Simulation summary

Experimentally, AgGaO2 (Pna21) has a band gap of 2.2 eV (powder). According to DFT-PBE, beta-AgGaO2 has a theoretical least direct gap of 0.36 eV.

At the DFT-r2SCAN level, SrInGe (P63/mmc) shows a shear modulus of 28 GPa and a Young's modulus of 68 GPa.

According to DFT-r2SCAN, Cd2Ti4N3 (R-3m) has a formation energy of -1.4 eV per atom.

At the DFT-r2SCAN level, Li5Ni2H13 (P4/mmm) shows a magnetic moment of 0.0 μB per atom.

At the DFT-r2SCAN level, CsGaHP3O10 (C2) shows a magnetic moment of 0.0 μB per atom.

At the PBE linear response level, BaMnAsH (P4/nmm) (transition: Néel) shows a Curie-Weiss temperature by linear response of -2666 K, a magnon bandwidth by linear response of 144 meV and a magnon speed by linear response of 39.3 km/s.

At the DFT-r2SCAN level, KAuS (Cmcm) shows a bulk modulus of 18 GPa.

At the G₀W₀@r2SCAN level, RbMgP (P4/nmm) shows a theoretical excess of the least direct gap over the band gap by G0W0, before the exciton of 0.07 eV.

According to DFT-HSE06, KAlH4 (I41/a) has a theoretical band gap of 5.8 eV.

At the the Bethe-Salpeter equation (on r2SCAN's bands) level, MgSO4 (I41/amd) shows a binding energy of the lowest singlet exciton by the Bethe-Salpeter equation of 1.056 eV.

At the r2SCAN+U+rVV10 level, CuFeCl4 (C2221) shows a magnetic moment of 0.0 μB per atom.

At the r2SCAN+rVV10 level, CsPt4Sb2 (I4/mmm) shows a density of 9.79 g/cm³, a cohesive energy of 4.50 eV/atom and a states at Fermi level of 0.513 per eV per atom.